Calculated properties

## La₂B₄O₉ in P1̄
r²SCAN results
B0: 142 GPa

## Ag₂MgGeS₄ in Pmn2₁
r2SCAN+rVV10 results
B0: 60 GPa

## Li4AgF5 in R-3m
r²SCAN results
B0: 78 GPa

## LiMo₈O₁₂(PO₄)₈ in P1̄
r2SCAN+U results
B0: 55 GPa

## ilmenite-type LiNbO3 in R-3
r²SCAN results
B0: 91 GPa
experiment: LiNbO3 (trigonal, R3c): bulk modulus 114.9 GPa (single crystal, 293 K, Hill average of single-crystal constants, adiabatic, resonance)

## delafossite AgInO₂ in R3̄m
r2SCAN+rVV10 results
B0: 132 GPa

## CuNbF₆ in R3̄
r2SCAN+rVV10 results
B0: 29 GPa

## LiGe₃SbTe₅ in Cm
r²SCAN results
B0: 29 GPa

## orthorhombic SrZrO₃ in Pnma
r²SCAN results
B0: 160 GPa
experiment: bulk modulus 157 GPa (powder, quoted from McKnight et al. and Knight and Bull)

## Fe₅Al₆ in I4/mmm
r²SCAN results
B0: 123 GPa

## LuAgGe in P6̄2m
r²SCAN results
B0: 98 GPa

## weberite Sr₂Sb₂O₇
r²SCAN results
B0: 149 GPa

## CaCu₄In in F4̄3m
r²SCAN results
B0: 98 GPa

## LiCu2 in Fd-3m
r²SCAN results
B0: 85 GPa

## SrYIn in Pnma
r²SCAN results
B0: 36 GPa

## rock-salt PbTe in Fm3̄m
r2SCAN+rVV10 results
B0: 45 GPa
experiment: bulk modulus 40.1 GPa

## Ca4MgO5 in C2/m
r²SCAN results
B0: 121 GPa

## ThCo₂H₆ in P6/mmm
r²SCAN results
B0: 131 GPa

## Fe₃CoAl₄ in P4/mmm
r²SCAN results
B0: 146 GPa

## double perovskite Ba₂InSbO₆
r²SCAN results
B0: 149 GPa

## Hg₂Cd₂TeS₃ in C2
r2SCAN+rVV10 results
B0: 56 GPa

## Zn2Sn2As3N in C2
r²SCAN results
B0: 75 GPa

## MgMnO₃ in R3̄
r²SCAN results
B0: 184 GPa

## rock-salt YBi in Fm-3m
r2SCAN+D4 results
B0: 60 GPa

## ThMn₂Ge₂ in I4/mmm
r²SCAN results
B0: 98 GPa

## kagome-staircase Ni₃V₂O₈
r²SCAN results
B0: 146 GPa
experiment: bulk modulus 143 GPa (powder, high-pressure X-ray diffraction to 7.6 GPa)

## Th₃B₂C₃ in P2/m
r²SCAN results
B0: 126 GPa

## Ba₄SnS₅ in I4
r2SCAN+rVV10 results
B0: 44 GPa

## GdY₃V₄O₁₆ in C222
r2SCAN+U results
B0: 138 GPa

## CaCo2GeN in Cmcm
r²SCAN results
B0: 125 GPa

## MnNi₂ in Cmmm
r²SCAN results
B0: 176 GPa

## In₄AsP₃ in I4̄2m
r²SCAN results
B0: 66 GPa